At the r2SCAN level, Pd<sub>2</sub>Si (P6<sub>3</sub>/mmc, no. 194) (at 6 GPa) shows an a-axis lattice constant of 4.142 angstrom, a c lattice constant of 5.538 angstrom, a crystal density of 9.722 g/cm3, a mean nearest-neighbour (NN) spacing of 2.516 angstrom, a d<sub>min</sub>(Pd–first shell) of 2.392 angstrom and a maximum first-shell bond length around palladium of 2.769 angstrom. In experiments on Pd2Si (hexagonal) at ambient pressure, the density is 9.462 g/cm³ (large cell with 96 formula units, X-ray density).
At the PBEsol level, Ta<sub>2</sub>CrN<sub>3</sub> (P-62m, no. 189) (at 6 GPa) shows an a-axis lattice constant of 5.026 angstrom, a c lattice constant of 2.861 angstrom, a crystal density of 12.10 g/cm3, a mean nearest-neighbour (NN) spacing of 1.968 angstrom, a d<sub>min</sub>(Cr–first shell) of 1.887 angstrom and a maximum first-shell bond length around chromium of 1.887 angstrom.
According to PBEsol, SrLaFe<sub>2</sub>O<sub>6</sub> (R32, no. 155) has an a-axis lattice constant of 5.388 angstrom, a c lattice constant of 13.14 angstrom, a crystal density of 6.550 g/cm3 and a mean nearest-neighbour (NN) spacing of 2.037 angstrom.
According to r2SCAN+D3(BJ), NbMo2WSe8 (Pmm2) (+1.5% biaxial strain in the (010) plane) has an a-axis lattice constant of 3.392 angstrom, a length of lattice vector b of 12.81 angstrom, a c lattice constant of 5.879 angstrom, a crystal density of 7.154 g/cm3, a mean nearest-neighbour (NN) spacing of 2.545 angstrom and a d<sub>min</sub>(Mo–first shell) of 2.539 angstrom.
At the PBEsol level, anhydrite-type NaO<sub>4</sub>Cl shows an a-axis lattice constant of 7.122 angstrom, a length of lattice vector b of 6.452 angstrom, a c lattice constant of 7.148 angstrom, a crystal density of 2.476 g/cm3 and a mean nearest-neighbour (NN) spacing of 1.617 angstrom. When it is measured, a = 6.49 Å (oC24, on the paper's own axes) and the density is 2.5 g/cm³ (orthorhombic, single crystal).
According to PBEsol, PbSn<sub>2</sub> (P2, no. 3) has an a-axis lattice constant of 3.194 angstrom, a length of lattice vector b of 25.37 angstrom, a c lattice constant of 4.491 angstrom, a crystal density of 8.678 g/cm3, a mean nearest-neighbour (NN) spacing of 3.063 angstrom and a conventional unit-cell parameter β of 110.8 deg.
At the PBE level, a two-dimensional crystal of Mo<sub>3</sub>Nb<sub>2</sub>VS<sub>12</sub> shows an a-axis lattice constant of 6.508 angstrom, a length of lattice vector b of 8.607 angstrom, a mean nearest-neighbour (NN) spacing of 2.403 angstrom, a height difference Δz between the highest and lowest atoms of 3.136 angstrom, a d<sub>min</sub>(V–first shell) of 2.360 angstrom and a maximum first-shell bond length around vanadium of 2.394 angstrom.
At the LDA level, SrNbO<sub>2</sub>Se (P4/mmm, no. 123) (at 5 GPa) shows an a-axis lattice constant of 4.005 angstrom, a c lattice constant of 5.014 angstrom, a crystal density of 6.019 g/cm3, a mean nearest-neighbour (NN) spacing of 2.269 angstrom, a d<sub>min</sub>(Nb–first shell) of 2.002 angstrom and a maximum first-shell bond length around niobium of 2.002 angstrom.
According to PBEsol, CdGa<sub>2</sub>GeN<sub>4</sub> (I-4, no. 82) (+0.75% biaxial strain in the (001) plane) has an a-axis lattice constant of 4.626 angstrom, a c lattice constant of 9.161 angstrom, a crystal density of 6.447 g/cm3, a mean nearest-neighbour (NN) spacing of 1.947 angstrom, a d<sub>min</sub>(Ge–first shell) of 1.890 angstrom and a maximum first-shell bond length around germanium of 1.890 angstrom.
At the PBE level, La<sub>2</sub>Cu<sub>9</sub>Ni<sub>3</sub>As<sub>7</sub> (P-6, no. 174) shows an a-axis lattice constant of 9.785 angstrom and a c lattice constant of 4.038 angstrom.
At the PBE+U level, ErGd2Pt2Al9 (Immm) shows an a-axis lattice constant of 4.274 angstrom, a length of lattice vector b of 10.06 angstrom and a c lattice constant of 12.36 angstrom.
At the PBEsol level, RhIrO<sub>4</sub> (Cmmm, no. 65) (-0.8% uniaxial strain along [001]) shows an a-axis lattice constant of 6.314 angstrom, a length of lattice vector b of 6.370 angstrom, a c lattice constant of 3.093 angstrom, a crystal density of 9.589 g/cm3, a mean nearest-neighbour (NN) spacing of 1.945 angstrom and a d<sub>min</sub>(Rh–first shell) of 1.967 angstrom.
According to PBEsol, InAl<sub>4</sub>P<sub>5</sub> (R3m, no. 160) (+0.5% uniaxial strain along [0001]) has an a-axis lattice constant of 3.920 angstrom, a c lattice constant of 48.35 angstrom, a crystal density of 2.924 g/cm3, a mean nearest-neighbour (NN) spacing of 2.384 angstrom, a d<sub>min</sub>(In–first shell) of 2.477 angstrom and a maximum first-shell bond length around indium of 2.544 angstrom.
At the PBEsol level, Ag2CuSn (Pmn21) (at 20 GPa) shows an a-axis lattice constant of 4.435 angstrom, a length of lattice vector b of 4.781 angstrom, a c lattice constant of 5.566 angstrom, a crystal density of 11.20 g/cm3, a mean nearest-neighbour (NN) spacing of 2.701 angstrom and a d<sub>min</sub>(Sn–first shell) of 2.696 angstrom.
At the PBEsol level, CaIn<sub>2</sub>Si<sub>2</sub> (P4mm, no. 99) (+2% biaxial strain in the (001) plane) shows an a-axis lattice constant of 4.436 angstrom, a c lattice constant of 7.063 angstrom, a crystal density of 3.893 g/cm3, a mean nearest-neighbour (NN) spacing of 2.785 angstrom, a d<sub>min</sub>(Si–first shell) of 2.699 angstrom and a maximum first-shell bond length around silicon of 3.223 angstrom.
According to PBE, Ag11CuSn4 (Pmm2) (-2.4% biaxial strain in the (001) plane) has an a-axis lattice constant of 4.680 angstrom, a length of lattice vector b of 5.915 angstrom, a c lattice constant of 10.80 angstrom, a crystal density of 9.582 g/cm3, a mean nearest-neighbour (NN) spacing of 2.909 angstrom and a d<sub>min</sub>(Sn–first shell) of 2.912 angstrom.
At the PBEsol level, ScInAl2N4 (P2/m) shows an a-axis lattice constant of 5.247 angstrom, a length of lattice vector b of 3.058 angstrom, a c lattice constant of 5.324 angstrom, a crystal density of 5.553 g/cm3 and a mean nearest-neighbour (NN) spacing of 2.108 angstrom.
According to PBE+D3(BJ), Bi<sub>5</sub>SbTe<sub>6</sub> (P3m1, no. 156) (+1.5% biaxial strain in the (0001) plane) has an a-axis lattice constant of 4.467 angstrom, a c lattice constant of 23.36 angstrom, a crystal density of 7.948 g/cm3, a mean nearest-neighbour (NN) spacing of 3.099 angstrom, a d<sub>min</sub>(Bi–first shell) of 3.073 angstrom and a maximum first-shell bond length around bismuth of 3.262 angstrom.
According to r2SCAN, Cd<sub>2</sub>HgSeTe<sub>2</sub> (P3m1, no. 156) (+1.5% biaxial strain in the (0001) plane) has an a-axis lattice constant of 4.630 angstrom, a c lattice constant of 10.96 angstrom, a crystal density of 6.200 g/cm3, a mean nearest-neighbour (NN) spacing of 2.764 angstrom, a d<sub>min</sub>(Te–first shell) of 2.833 angstrom and a maximum first-shell bond length around tellurium of 2.847 angstrom.
At the PBEsol level, monoclinic GaAlO<sub>3</sub> (-1% biaxial strain in the (001) plane) shows an a-axis lattice constant of 11.99 angstrom, a length of lattice vector b of 2.970 angstrom, a c lattice constant of 5.752 angstrom, a crystal density of 4.826 g/cm3, a mean nearest-neighbour (NN) spacing of 1.805 angstrom and a d<sub>min</sub>(O–first shell) of 1.763 angstrom.
At the PBE level, MnFeNi<sub>6</sub> (P4/mmm, no. 123) (+1.2% biaxial strain in the (110) plane) shows an a-axis lattice constant of 3.566 angstrom, a c lattice constant of 7.196 angstrom, a crystal density of 8.400 g/cm3, a mean nearest-neighbour (NN) spacing of 2.498 angstrom, a d<sub>min</sub>(Ni–first shell) of 2.498 angstrom and a maximum first-shell bond length around nickel of 2.555 angstrom.
According to PBEsol, NiIn<sub>2</sub>S<sub>4</sub> thiospinel (-1.5% uniaxial strain along [111]) has an a-axis lattice constant of 10.35 angstrom, a crystal density of 4.992 g/cm3, a mean nearest-neighbour (NN) spacing of 2.318 angstrom, a d<sub>min</sub>(S–first shell) of 2.196 angstrom, a maximum first-shell bond length around sulfur of 2.207 angstrom and a strain averaged over the two transverse directions of 0.472 %. In experiments on unstrained NiIn2S4 (spinel structure, Fd-3m), a = 10.49 Å. In experiments on unstrained NiIn2S4 (spinel, Fd-3m), the density is 4.71 g/cm³ (298 K).
At the PBE level, Ni<sub>8</sub>As<sub>6</sub>BiSb (Fmm2, no. 42) (+1.5% uniaxial strain along [001]) shows an a-axis lattice constant of 7.423 angstrom, a length of lattice vector b of 10.19 angstrom, a c lattice constant of 13.28 angstrom, a crystal density of 8.263 g/cm3, a mean nearest-neighbour (NN) spacing of 2.461 angstrom and a d<sub>min</sub>(Sb–first shell) of 2.553 angstrom.
According to PBEsol, RuCo<sub>3</sub>Ge<sub>2</sub>Si<sub>2</sub> (Cm, no. 8) has an a-axis lattice constant of 11.41 angstrom, a length of lattice vector b of 3.694 angstrom, a c lattice constant of 4.922 angstrom, a crystal density of 7.790 g/cm3, a mean nearest-neighbour (NN) spacing of 2.341 angstrom and a conventional unit-cell parameter β of 99.92 deg.
According to PBEsol, a two-dimensional crystal of Bi<sub>5</sub>SbSeTe<sub>8</sub> (+1.5% uniaxial strain along a shortest lattice vector) has an a-axis lattice constant of 4.362 angstrom, a length of lattice vector b of 22.30 angstrom, a mean nearest-neighbour (NN) spacing of 3.041 angstrom, a height difference Δz between the highest and lowest atoms of 7.434 angstrom, a d<sub>min</sub>(Sb–first shell) of 2.948 angstrom and a maximum first-shell bond length around antimony of 3.153 angstrom.
At the r2SCAN level, ZrTiMo<sub>2</sub>Si<sub>4</sub> (Pmm2, no. 25) (-2% uniaxial strain along [001]) shows an a-axis lattice constant of 3.046 angstrom, a length of lattice vector b of 7.938 angstrom, a c lattice constant of 5.173 angstrom, a crystal density of 5.886 g/cm3, a mean nearest-neighbour (NN) spacing of 2.577 angstrom and a d<sub>min</sub>(Mo–first shell) of 2.507 angstrom.
According to rev-vdW-DF2, h-GaTe has an a-axis lattice constant of 4.104 angstrom, a c lattice constant of 16.88 angstrom, a crystal density of 5.325 g/cm3, a mean nearest-neighbour (NN) spacing of 2.572 angstrom and a shortest Ga–X distance (X any atom) of 2.450 angstrom. Experiment gives it a = 4.06, c = 16.96 Å (GaS type). Experiment gives GaTe (monoclinic, C2/m) a density of 5.44 g/cm³.
According to PBE+U, Ba2Co3O5 (Immm) has an a-axis lattice constant of 3.624 angstrom, a length of lattice vector b of 4.342 angstrom and a c lattice constant of 18.14 angstrom.
At the PBEsol level, AgCrSeTe (R3m, no. 160) (+3% biaxial strain in the (0001) plane) shows an a-axis lattice constant of 3.934 angstrom, a c lattice constant of 20.80 angstrom, a crystal density of 6.547 g/cm3, a mean nearest-neighbour (NN) spacing of 2.638 angstrom, a d<sub>min</sub>(Ag–first shell) of 2.655 angstrom and a maximum first-shell bond length around silver of 2.855 angstrom.
At the PBEsol level, CuMnO2 (P-1) (at 2.5 GPa) shows an a-axis lattice constant of 2.830 angstrom, a length of lattice vector b of 3.033 angstrom, a c lattice constant of 5.866 angstrom, a crystal density of 5.725 g/cm3, a mean nearest-neighbour (NN) spacing of 1.839 angstrom and a d<sub>min</sub>(O–first shell) of 1.819 angstrom. When CuMnO2 (crednerite, C2/m) at ambient pressure is measured, the density is 5380 kg/m³. When CuMnO2 (P-1) is measured, a = 2.88 Å (2 K, neutron powder diffraction, on the paper's own axes).
At the PBE level, Tm<sub>2</sub>Co<sub>2</sub>Sn (Pbam, no. 55) shows an a-axis lattice constant of 6.958 angstrom, a length of lattice vector b of 7.037 angstrom and a c lattice constant of 3.919 angstrom.
At the PBE level, Mg4Tm2ErNi4 (Immm) shows an a-axis lattice constant of 4.460 angstrom, a length of lattice vector b of 6.555 angstrom and a c lattice constant of 14.28 angstrom.